First-principles data

Cu2GeSe3 in Cc by HSE06 -> formation energy per atom -0.35 eV/atom; vs experimental value: formation enthalpy -170 kJ/mol (at 298 K, by electromotive force measurements)
alpha-MnAs by r²SCAN -> formation energy per atom -0.45 eV/atom; vs experimental value: formation enthalpy -57.3 kJ/mol (kaneite, single crystal, 298.15 K)